How well do first-principles methods describe PuOCl (P4/nmm)?

### Density
| source | value | notes |
|---|---|---|
| r2SCAN meta-GGA | 8.9 g/cm³ | calculated |
| r²SCAN+U | 8.84 g/cm³ | calculated |
| GGA-PBEsol | 9.525 g/cm³ | calculated |
| experiment | 8.81 g/cm³ | tetragonal, 293 K |

### Lattice constant c
| source | value | notes |
|---|---|---|
| GGA-PBEsol | 6.685 Å | calculated |
| experiment | 6.779 Å | PbFCl type |
| experiment | 6.78 Å | PbFCl type |
| experiment | 6.792 Å | PbFCl type |
| experiment | 6.782 Å | tetragonal |

### Volume
| source | value | notes |
|---|---|---|
| GGA-PBEsol | 17.17 Å³/atom | calculated |
| MACE-MPA-0 (machine-learned potential) | 18.23 Å³/atom | calculated |
| SevenNet-0 (machine-learned potential) | 18.26 Å³/atom | calculated |
| r2SCAN meta-GGA | 18.38 Å³/atom | calculated |
| r²SCAN+U | 18.5 Å³/atom | calculated |
| experiment | 18.22 Å³/atom | diffraction |